First-principles data

compound, space group, case, theory, remark, top zone-centre optical mode [1/cm], measured
SiGe2C, "P-4m2, No. 115", "+1.5% [100] uniaxial strain, lateral dimensions fixed", DFT-PBE, without LO-TO splitting, 544, -
YSc2In2N5, "Imm2, No. 44", "(001) biaxial strain, ε = -2%", DFT (LDA), without LO-TO splitting, 618, -
tetragonal MoGe2, -, -, DFT-PBEsol, without LO-TO splitting, 264, -
Co2Ni2GeSi3, Pm, -, MACE-MPA-0 (machine-learned potential), without LO-TO splitting, 364, -
Hf2Ta3N5, R-3m, -, MACE-MPA-0 (machine-learned potential), without LO-TO splitting, 486, -
LiAgCSe3, Cc, -, MACE-MPA-0 (machine-learned potential), without LO-TO splitting, 658, -
Y2InN3, "Immm, No. 71", -, PET-OMat-S+D3(BJ) (machine-learned potential), without LO-TO splitting, 515, -
CrTaO4, "Cmmm, No. 65", "(001) biaxial strain, ε = -2%", DFT-PBE, without LO-TO splitting, 815, -
SnSi5, P3m1, +0.5% biaxial strain in the (0001) plane, DFT-PBE, without LO-TO splitting, 476, -
zinc-blende GaSb, F-43m, -3% biaxial strain in the (111) plane, DFT-PBE, without LO-TO splitting, 225, "GaSb (F-43m): highest zone-centre phonon 226 cm⁻¹ (by Raman scattering, on a bulk sample)"
CsCl-type OsSi, -, applied [110]–[001] shear of +3%, DFT-PBEsol, without LO-TO splitting, 286, -
1T-SnS2, -, "(0001) biaxial strain, ε = -0.5%", PBE+D3(BJ), without LO-TO splitting, 335, "unstrained SnS2 (P-3m1): highest zone-centre phonon 339 cm⁻¹ (single crystal, room-temperature far-infrared reflectivity)"
Ir2Ag2AlAs, "P4mm, No. 99", -, PET-MAD-S 1.6 (machine-learned potential), without LO-TO splitting, 376, -
Ba2PbSnO6, "P4/mmm, No. 123", -, SevenNet-l3i5 (machine-learned potential), without LO-TO splitting, 593, -
Sr2TiTaSe6, "P4/mmm, No. 123", -, SevenNet-l3i5 (machine-learned potential), without LO-TO splitting, 245, -
HfPtSiP, P4/nmm, -, MACE-MPA-0 (machine-learned potential), without LO-TO splitting, 246, -